Simulation summary

| Formula | Space group | Case | Theory | Remark | Result | experimental value |
|---|---|---|---|---|---|---|
| Pt2AgNi | P4/mmm | - | LDA | - | net magnetization 0.18 μB/atom | - |
| PtRu2GaAl2 | Cmmm | at 2.5 GPa | PBE | - | average volume per atom 13.8 Å^3/atom | - |
| ordered BiSbS0.5Te2.5 | - | sheet | r²SCAN+D3(BJ) | doubtful | VBM depth below vacuum 5.59 eV | - |
| In2PBi | R3m | - | PBE | - | average volume per atom 32.9 Å^3/atom | - |
| BeSO4 | I-4 | uniaxially strained by -3% along [110], zero transverse strain | PBEsol | - | mean distance to the closest neighbouring atom 1.499 Å; min. O–1NN distance 1.476 Å; longest O–neighbour distance in the first coordination sphere 1.620 Å | - |
| Sb5Al3P4As4 | P1 | - | r2SCAN | doubtful: it relaxed to a cell whose proportions differ from the given one's by over 8% | theoretical lowest direct band-gap energy E_dir 0.761 eV | - |
| Al2GaN3 | C222 | - | HSE06@PBE | - | theoretical lowest direct band-gap energy E_dir 4.611 eV | Al2GaN3 (alloy, P63mc): band gap = 4.87 eV (film, optical transmittance and reflectance) |
| NbK3O8 | I-42m | (110) in-plane biaxial strain of +2% | PBEsol | - | theoretical Eg 2.82 eV | - |
| TaW3Ag | Cm | -1% uniaxial strain along [001] | r²SCAN+rVV10 | - | theoretical Eg 0.00 eV | - |
| Ga2BC2 | I4/mmm | - | r2SCAN | - | formation energy from the elements 0.65 eV per atom | - |
| ordered Mg0.25Zn0.75F2 | Immm | - | MACE-MPA-0 (machine-learned potential) | - | lowest Γ-point phonon frequency excluding acoustic modes (imaginary reported as negative) 86.21 cm^-1 | - |
| Ag3Cu3SnSb | Pmm2 | at 16 GPa | PET-OMat-S (machine-learned potential) | - | average volume per atom 15.2 Å^3/atom | - |
| ordered Ba0.5Sr0.5TiO3 | P4/mmm | +1.5% uniaxial strain parallel to [001] | PBEsol | doubtful | mh* (harmonic average over directions) 1.125 mₑ | - |
| Ag6CuVF12 | R-3 | - | r2SCAN | - | net magnetization 0.00 μB/atom | - |
| YZnIn | Imma | - | PBEsol | - | average volume per atom 21.3 Å^3/atom | - |
| CuHf | Pm-3m | - | PBEsol | - | formation energy from the elements -0.10 eV per atom | - |
| ZnBeSeTe | P3m1 | +3% biaxial strain parallel to (0001), zero out-of-plane strain | RPBE | - | mh* (harmonic average over directions) 0.308 mₑ | - |
| 2H-SiC | P63mc | initially wurtzite | RPBE | - | E − E(Imm2) -351.3 meV atom⁻¹ | - |
| AlGa5N3Sb3 | Pm | - | LDA | doubtful: it includes the strain energy of another functional's geometry | formation energy from the elements -0.12 eV per atom | - |
| ordered Cs0.6Rb0.4Br0.4I0.6 | I4/mmm | - | PBEsol | - | electron band mass 0.35 mₑ | - |
| fluorite-type SiO2 | - | - | LDA | doubtful: it includes the strain energy of another functional's geometry | E − E(C2221) 1090 meV atom⁻¹ | - |
| Mg2MnSe3 | C2/m | - | PET-OMat-S (machine-learned potential) | - | K0 65 GPa | - |
| ordered NbWS3.5Se0.5 | P3m1 | -1.5% uniaxial strain parallel to [1-100] | rev-vdW-DF2 | doubtful | electronic DOS in a window of about ±0.4 eV centered on the Fermi energy 0.366 states/eV per atom | - |
| MoSSe | - | sheet | PBEsol | - | theoretical lowest direct band-gap energy E_dir 1.687 eV | - |
| Hf2PbSrO6 | Pmm2 | - | MACE-MPA-0 (machine-learned potential) | - | average volume per atom 14.4 Å^3/atom | - |
| Al3CoIr2 | C2/m | +1.2% uniaxial strain parallel to [010] | PBEsol | - | largest atomic spin magnetic moment 0.120 μB; strain-induced change in total energy 1.640 meV atom⁻¹; uniaxial stress (tension positive) 3.417 GPa | - |
| CoLiCsF4 | P4/mmm | - | PET-OMat-S (machine-learned potential) | not the ground state; without LO-TO splitting | highest phonon wavenumber at q = 0 (without LO–TO splitting) 473 cm^-1 | - |
| BaPbF4 | P4/nmm | - | PBE+D3(BJ) | - | average volume per atom 17.8 Å^3/atom | - |
| Fe3TiO6 | R3 | - | PBE+U | - | largest atomic spin magnetic moment 4.211 μB | - |
| ordered Ga0.5Al0.5P0.25As0.75 | P-4m2 | (001) in-plane biaxial strain of -1% | PBEsol | - | electron band mass 0.32 mₑ | - |
| ordered Mg0.25Cd0.75S0.5Se0.5 | Cm | (001) in-plane biaxial strain of -1% | r2SCAN | - | mh* (harmonic average over directions) 0.353 mₑ | - |
| Co3RuSi4 | R3 | (10-10) in-plane biaxial strain of +1.5% | PBE | - | net magnetization 0.12 μB/atom | - |